DFT results

SrSbF5 (Pbcm) | r2SCAN | volume 15.5 Å³/atom; vs experiment: volume 15.55 Å³/atom (diffraction)
Lu3PdAg2Al3 (P-62m) | r2SCAN | density 8.65 g/cm³ | cohesive energy 4.31 eV/atom | states at Fermi level 0.55 per eV per atom
Sc6ZnAlO2 (Fm-3m) | PBE | formation energy -1.44 eV/atom
Cs3LaI6 (P42/m) | r2SCAN+rVV10 | shear modulus 7 GPa | Young's modulus 17 GPa
strontium nitride bromide (R-3m) | PBE | volume 25.0 Å³/atom; vs experiment: volume 24.37 Å³/atom (diffraction)
NaTlO2 (R-3m) | r2SCAN+rVV10 | density 8.14 g/cm³ | energy above competing phases -162 meV/atom | cohesive energy 3.56 eV/atom
nickel dioxide (Pnma) | r2SCAN | volume 9.0 Å³/atom
half-Heusler LiMgBi | PBEsol's bands and phonons, by Fröhlich's formula | Fröhlich coupling α of the more strongly coupled carrier 0.3
KAsSeS (Cm), temperature: 300, doping: 20 | a constant relaxation time in r2SCAN with spin-orbit coupling | Seebeck coefficient with 10²⁰ electrons per cm³ at 300 K from the bands alone -74 μV/K | Seebeck coefficient with 10²⁰ holes per cm³ at 300 K from the bands alone 107 μV/K
YbNi3Si2 (P6/mmm) | PBE | density 8.03 g/cm³ | cohesive energy 4.83 eV/atom | states at Fermi level 1.16 per eV per atom
Fe3GaGe2 (P6/mmm) | r2SCAN | largest atomic moment 2.25 μB | magnetisation 0.00 T | size of the spin polarisation at Fermi level 0.0 % | lead of parallel spins over the best other order -39 meV per magnetic atom
TlFeSbI6 (P-1) | r2SCAN+rVV10 | computed band gap 0.82 eV
Ca7La2Os (P-6m2) | r2SCAN | density 3.04 g/cm³ | cohesive energy 3.02 eV/atom
Ti2MnRh5B2 (P4/mbm) | PBEsol | computed band gap 0.00 eV
CaGe(BO3)2 (P-31c) | r2SCAN | volume 10.1 Å³/atom
Li4NbSe2Cl3 (R-3m) | r2SCAN+rVV10 | volume 16.9 Å³/atom
WO3 (I4/mcm) | r2SCAN | formation energy -2.25 eV/atom; vs experiment: WO3 (monoclinic, P21/c): formation enthalpy -842.7 kJ/mol (298 K)
V3NiH8 (Pm-3m), spin polarization neglected | r2SCAN | volume 6.0 Å³/atom
ThO2 (Fm-3m) | HSE06 | computed least direct gap 6.22 eV; vs experiment: band gap 5.75 eV
rubidium chlorate (R3m) | r2SCAN | shear modulus 11 GPa | Young's modulus 29 GPa
SiO2 (I-4m2) | HSE06 | computed least direct gap 7.47 eV; vs experiment: SiO2 (P42/mnm): optical gap 8.75 eV (single crystal, 290 K, optical absorption threshold)
YCd2As (P4/mmm) | r2SCAN | density 6.78 g/cm³ | energy above competing phases 133 meV/atom | cohesive energy 3.06 eV/atom | states at Fermi level 0.22 per eV per atom
Ba2FeRuO6 (R-3m) | r2SCAN+U | formation energy -2.25 eV/atom
MnNiBeAl (F-43m) | r2SCAN | volume 11.5 Å³/atom